First-principles data

With BEEF-vdW, we obtain for trigonal SrCuTeO₆ (space group P312, #149) a density of states within about 0.4 eV of the Fermi energy of 0.392 states/eV per atom, a spin polarization around the Fermi energy of 45.48 % and a largest single-site spin moment (m_max) of 0.385 Bohr magnetons.

Calculations on orthorhombic TaGeW₂Si₂ (space group Amm2, #38) (under 5 GPa) with PET-OMat-S (machine-learned potential) yield a mean atomic volume of 14.9 A^3/atom.

With HSE06 hybrid DFT, we obtain for orthorhombic Rb₂Ag₂ZrSe₄ (space group C222, #21) a mean atomic volume of 31.1 A^3/atom.

Calculations on famatinite Cu₃SbS₄ (uniaxial [001] strain of +1%, laterally clamped) with HSE06 hybrid DFT (remark: doubtful) yield a computed energy gap of 0.45 eV. In experiments on unstrained Cu3SbS4 (famatinite, I-42m), the band gap is 0.74 eV (298 K).

Calculations on AlB2-type CrB₂ with DFT-LDA yield a bulk modulus B of 324 GPa. Experiment gives CrB2 (P6/mmm) a bulk modulus of 230 GPa (powder, high-pressure X-ray diffraction).

Calculations on tetragonal MgScAlTe₄ (space group I4̄, #82) (uniaxial [110] strain of +1%) with HSE06 hybrid DFT yield a mean atomic volume of 34.9 A^3/atom.

Calculations on NaLi2AcSb2 (space group P-3m1) with PET-OMat-S (machine-learned potential) (remark: without LO-TO splitting) yield a highest optical phonon frequency at Γ of 319 cm-1.

Calculations on trigonal Y₉In₃O₂ (space group P3̄m1, #164) with MACE-MPA-0 (machine-learned potential) yield a bulk modulus B of 63 GPa.